Calculated properties

Calculations on AuCu3-type LuGa3 with PBEsol yield a cell volume per atom of 17.8 Å3/atom. In the lab, it shows a volume of 18.11 Å³/atom (diffraction).
Calculations on Al4PAs3 (Cm) (Cm order with 46% unlike pairs) with PBE yield a cell volume per atom of 22.8 Å3/atom.
Calculations on Ba2BiTaO6 (R-3) (+1.6% biaxial strain in the (0001) plane) with PBEsol yield a cell volume per atom of 15.8 Å3/atom.
With optB88-vdW, we obtain for TaSnS4 (P-3m1) a cell volume per atom of 21.4 Å3/atom.
With r2SCAN, we obtain for KAgO (R3m) a cell volume per atom of 19.2 Å3/atom. As measured, KAgO (I-4m2) has a volume of 22.20 Å³/atom (diffraction).
With RPBE, we obtain for Nb4Ga3Al (Pmmm) a cell volume per atom of 17.2 Å3/atom.
Calculations on MoRh9 (P-6m2) with GFN1-xTB (tight binding) yield a cell volume per atom of 14.9 Å3/atom.
Calculations on WMoN (R3m) (at 3 GPa) with AM05 yield a cell volume per atom of 11.8 Å3/atom.
With PBE, we obtain for TiWO5 (Pmc21) (-1% biaxial strain in the (001) plane) a cell volume per atom of 16.3 Å3/atom.
Calculations on gamma''-FeN (-1.6% uniaxial strain along [110]) with PBE yield a cell volume per atom of 9.4 Å3/atom. When unstrained FeN (F-43m) is measured, the volume is 9.99 Å³/atom (diffraction).
Calculations on VNb2TaO8 (P2/m) (-1% uniaxial strain along [100]) with PBE yield a cell volume per atom of 11.7 Å3/atom.
Calculations on CdSnO2 (I4mm) with r2SCAN yield a cell volume per atom of 18.0 Å3/atom.
With LDA, we obtain for CoNiCu (P3m1) (-1.5% biaxial strain in the (10-10) plane) a cell volume per atom of 10.1 Å3/atom.
With vdW-DF2, we obtain for Ba2Sb (I4/mmm) a cell volume per atom of 46.3 Å3/atom.
With PBEsol, we obtain for IrPtGe2 (Pmn21) (+1.6% biaxial strain in the (001) plane) a cell volume per atom of 15.9 Å3/atom.
With PET-OMAD-S (machine-learned potential), we obtain for Li2TaNbO6 (R-3) (+1.2% biaxial strain in the (0001) plane) a cell volume per atom of 10.7 Å3/atom.